Simulation summary

| compound | space group | system | experiment | method | remark | result |
|---|---|---|---|---|---|---|
| Rh$_{2}$YCa (110) surface | P4/mmm, #123 | d$_{slab}$ = 4.8 Å | - | HSE03 | - | density of states within about 0.2 eV of the Fermi level 0.417 states/eV per atom |
| InZr$_{2}$ScN | P4/mmm, #123 | - | - | r2SCAN+rVV10 | - | density of states within about 0.4 eV of the Fermi level 0.626 states/eV per atom |
| Y2Au2Bi | P4/mbm | - | - | DFT-PBEsol | - | density of states within about 0.2 eV of the Fermi level 0.569 states/eV per atom |
| Ga$_{5}$InTeSe$_{5}$ | - | neutral selenium monovacancy (VSe) (site 1 of 5) in a sheet, relative to the pure elements, supercell of 36 atoms | - | SOGGA | doubtful: it includes the strain energy of another functional's geometry | defect formation energy 2.57 eV |
| Ni$_{4}$PdSc$_{5}$ (110) surface | P4/mmm, #123 | d$_{slab}$ = 8.9 Å | - | DFT-r2SCAN | - | density of states within about 0.2 eV of the Fermi level 0.647 states/eV per atom |
| ordered GaP$_{0.5}$As$_{0.5}$ | P2$_{1}$/m, #11 | neutral gallium monovacancy (VGa) (next to 1 As, 1 Ga and 2 P), relative to the pure elements, supercell of 32 atoms | - | DFT-PBEsol | doubtful | defect formation energy 2.46 eV |
| PtZrHfS$_{6}$ | P3m1, #156 | nitrogen-for-sulfur substitution (NS) (site 5 of 6), 1-in-24 replacement | - | r2SCAN+rVV10 | - | net spin moment of the cell 1 μB; largest spin moment on one atom 0.749 μB |
| Co$_{2}$Fe$_{4}$Mn | Fmm2, #42 | - | - | DFT (LDA) | doubtful: it includes the strain energy of another functional's geometry | energy of formation 0.11 eV per atom |
| ZrTi2N3 | C2/m | - | - | DFT-PBEsol | - | density of states within about 0.4 eV of the Fermi level 0.396 states/eV per atom |
| CoRuHfSc (110) surface | P4mm, #99 | d$_{slab}$ = 8.9 Å | - | DFT-HSE06 | doubtful | work function 4.25 eV |
| LiLa2RuO6 | P21/c | - | ordered moment = 2.2 μB (powder, for Ru, neutron diffraction) | DFT-HSE06 | not the ground state | computed widest gap near the Fermi level 2.273 eV; computed gap between filled and empty levels 2.273 eV; largest spin moment on one atom 1.833 μB |
| LiMgFeO3 | C2 | neutral Li vacancy, 36-atom cell | - | PBEsol+DMFT | - | largest lasting moment of a d shell in the paramagnet 4.654 μB; largest instantaneous moment of a d shell 4.689 μB |
| NiZr$_{2}$Ge$_{2}$ | C2/m, #12 | - | - | DFT (LDA) | doubtful: it includes the strain energy of another functional's geometry | energy of formation -0.83 eV per atom |
| mercury indium sulfide | Fd$\bar{3}$m, #227 | neutral sulfur-on-mercury antisite defect (SHg), relative to the pure elements, supercell of 28 atoms | - | DFT-PBEsol | - | defect formation energy 1.76 eV |
| Ni$_{2}$Co$_{5}$Rh (100) surface | Pmmn, #59 | d$_{slab}$ = 6.0 Å | - | PET-OMat-S (machine-learned potential) | - | surface energy 2.05 J/m² |
| NiPt$_{4}$ | I4/m, #87 | - | - | DFT-r2SCAN | - | density of states within about 0.2 eV of the Fermi level 1.203 states/eV per atom; spin polarisation near the Fermi level -41.43 %; largest spin moment on one atom 1.031 μB |